First-principles data

B32 TlNa (111) was studied in DFT (r2SCAN), where its surface energy equals 0.31 J/m2.
GaSc2C [P63/mmc, hexagonal] was studied in DFT (r2SCAN), where its volume equals 17.2 Å³/atom.
Within hybrid DFT (HSE06), ZrBaTe3 [Pnma, orthorhombic] is found to have a calculated bandgap of 0.29 eV.
The (112) surface of Ca4Ti4O11 [P1] was studied in r2SCAN+rVV10, where its surface energy equals 1.34 J/m2.
Within r2SCANh, VGa7La24O48 [Cm, monoclinic] is found to have a calculated bandgap of 2.44 eV.
When Bi2Se3 (R-3m) is measured, the volume is 28.38 Å³/atom (diffraction). rhombohedral Bi2Se3 [R-3m] was studied in r2SCAN+rVV10, where its volume equals 29.2 Å³/atom.
Within DFT (r2SCAN), the (21-30) surface of Ho6NiBi2 [P-62m] is found to have a surface energy of 0.98 J/m2.
Experimentally, MoMgBa2O6 (Fm-3m) has a band gap of 2.7 eV (powder, diffuse reflectance). double perovskite MoMgBa2O6 was studied in hybrid DFT (HSE06), where its calculated smallest valence-to-conduction band separation at the same k-point equals 3.51 eV.
Within DFT (r2SCAN), InRu5Sc6 [Immm, orthorhombic] is found to have a compression modulus of 137 GPa.
CuC6O4N6H4 [P21/c, monoclinic] was studied in r2SCAN+rVV10, where its calculated density equals 2.30 g/cm3, its ΔE vs. competing phases equals 189 meV per atom and its E_coh per atom equals 5.11 eV per atom.
Within r2SCAN+rVV10, with faces that a learned potential relaxed and DFT didn't, CdRbCl3 [Pnma, orthorhombic] is found to have an E_form of a 5 nm particle from MLFF-relaxed slabs not re-relaxed in DFT of -1.766 eV per atom.
HgTa18Ge11 [C2, monoclinic] was studied in DFT (r2SCAN), where its volume equals 16.7 Å³/atom.
NbScC2 [R-3m, rhombohedral] was studied in DFT (r2SCAN), where its surface formation energy of the most favourable termination of the easiest face at the C-rich extreme equals 1.53 J/m2 and its Φ (lowest-energy face, lowest-energy termination, C-rich limit) equals 4.16 eV.
Within DFT (r2SCAN), Ta4CN3 (100) [Pm-3m, cubic] is found to have a surface energy of 1.25 J/m2.
Ni25Si9N [P3, trigonal] (no spin) was studied in DFT (r2SCAN), where its calculated density equals 7.79 g/cm3, its E_coh per atom equals 5.04 eV per atom and its density of states at the Fermi level equals 0.588 per eV per atom.
Within DFT (r2SCAN), Sn2Ag3Si3P6 (110) [I-43m, cubic] (remark: may be polar) is found to have a surface energy of 0.84 J/m2.
Within r2SCAN+rVV10, InSi6Te8 [R-3, rhombohedral] is found to have a calculated bandgap of 0.00 eV.
Within DFT (r2SCAN), Ti4GaC2 [Cmcm] (remark: −1.43 eV on another face) is found to have a r²SCAN adsorption energy of H of -1.16 eV.
In2Mn2O7 (211) [Fd-3m, cubic] was studied in DFT (r2SCAN) (remark: with the H2O split), where its cation-site H2O adsorption energy equals -2.11 eV and its adsorption energy difference (H2O minus NH3) at a metal or metalloid cation site equals -0.55 eV.
Within a fit to the RPA's screening (on r2SCAN's bands), Sn2Bi2Te5 [P-3m1, trigonal] is found to have a screening parameter μ of 1.15 Å⁻¹.
Li3AgNb8O22 [P1] was studied in r2SCANh, where its calculated bandgap equals 3.67 eV.
ThSrP2 [P63/mmc, hexagonal] was studied in DFT (r2SCAN), where its ΔE_f equals -1.61 eV per atom.
V15P64S [C2] was studied in DFT (r2SCAN), where its calculated bandgap equals 0.19 eV.
Within r2SCAN+U+rVV10, VSnO4 [Cmmm, orthorhombic] is found to have a calculated density of 5.95 g/cm3 and a ΔE vs. competing phases of 26 meV per atom.
Within the study of a defect (r2SCAN, against HSE06's band edges), interstitial Cu in Ca3Si2O7 [P21/c] is found to have a defect formation enthalpy at mid-gap E_F under the growth conditions most favourable to the defect of 2.05 eV and a midgap interstitial formation energy E_form relative to the elemental phase of 2.05 eV.
Within DFT (r2SCAN), Hg2CdSe2S [Cmc21] is found to have a calculated density of 6.93 g/cm3, a ΔE vs. competing phases of 27 meV per atom and an E_coh per atom of 2.08 eV per atom.
Within DFT (r2SCAN), Ag8TaB7C32N32 [R3, rhombohedral] (remark: the magnetic order is undecided) is found to have a largest site-resolved magnetic moment of 0.62 μ_B, a saturation magnetization of 0.02 T and an energy change from FM to the most stable non-FM ordering of 0.0 meV per magnetic atom.
Ga7Ni3 [Im-3m, cubic] was studied in DFT (r2SCAN), where its volume equals 14.6 Å³/atom.
Hf2Se3 (001) [Cc, monoclinic] was studied in DFT (r2SCAN), where its r2SCAN energy change on adsorption of H2 without dissociation equals -0.33 eV.
Within r2SCAN+rVV10, PbTe2 [I4/mcm] is found to have a lowest antisite pair formation energy of 1.43 eV.
K3TlTe2O6 [P-3, trigonal] was studied in r2SCAN+rVV10, where its ΔE_f equals -1.50 eV per atom.
LaBiSe [P4/nmm] was studied in hybrid DFT (HSE06), where its calculated bandgap equals 0.00 eV.